DFT results

HSE06 gives the (100) surface of Cd5S2Se3 (space group I-4m2) (4.2 Å film) a calculated minimum direct band gap of 2.759 eV.
HSE06 gives a (110)-oriented CdGeN$_2$ surface (space group I$\bar{4}$2d) (3.5 Å thick) a calculated minimum direct band gap of 2.776 eV.
PBEsol predicts that ordered Bi$_2$S$_{1.5}$Se$_{1.5}$ (space group Pmc2$_1$) has a calculated minimum direct band gap of 1.036 eV.
HISS gives a (100)-oriented ordered Si$_{0.5}$Ge$_{0.25}$Sn$_{0.25}$ surface (space group Fmm2) (12.1-Å-thick slab passivated with hydrogen) a calculated minimum direct band gap of 1.721 eV.
HSE06+D3 gives a freestanding sheet of α-ZrI$_2$ (4 ML) a calculated minimum direct band gap of 0.798 eV. As measured, bulk ZrI2 (α (β-MoTe2 type), P21/m) has a band gap of 0.1 eV (approximate, electrical).
PBEsol+D3(BJ) predicts that a freestanding sheet of AsSeCl (space group P2$_1$/m) (2 ML) has a calculated minimum direct band gap of 1.317 eV.
LDA predicts that a freestanding sheet of 4H-AgI (2 ML) has a calculated minimum direct band gap of 1.609 eV. When bulk AgI (wurtzite, P63mc) is measured, the band gap is 2.8 eV (300 K).
HISS+SOC predicts that a (11$\bar{2}$0)-oriented ordered CsYS$_{1.5}$Te$_{0.5}$ surface (space group P3m1) (10.3 Å thick) has a calculated minimum direct band gap of 2.571 eV.
r2SCAN gives RbLiGeF$_6$ (space group P312) a calculated minimum direct band gap of 7.334 eV.
HSE06 predicts that the (100) surface of Cs2HgClBr3 (space group Immm) (10.9 Å film) has a calculated minimum direct band gap of 3.106 eV.
HISS+SOC predicts that a (111) slab of ordered Mg$_2$Si$_{0.25}$Sn$_{0.75}$ (~12 Å thick, outermost Mg replaced by Cd) has a calculated minimum direct band gap of 0.304 eV.
HSE06@PBE predicts that a freestanding sheet of ordered In$_{0.75}$Ga$_{0.25}$Se (space group Pm) (2 ML) has a calculated minimum direct band gap of 1.756 eV.
HSE06 gives the (10-10) surface of KBiS2 (space group P-3m1) (7.0 Å film) a calculated minimum direct band gap of 2.654 eV. Experiment gives bulk KBiS2 (alloy, Fm-3m) a band gap of 1.23 eV (diffuse reflectance).
HSE06 gives the (100) surface of Hg3ZnTe4 (space group I-42m) (16.0 Å film) a calculated minimum direct band gap of 1.358 eV.
HSE06 predicts that AgCdInSe$_3$ (space group Cm) has a calculated minimum direct band gap of 0.737 eV.
EV93 predicts that a (110)-oriented RbCl$_2$F surface (space group P4/mmm) (14.0 Å thick) has a calculated minimum direct band gap of 2.841 eV.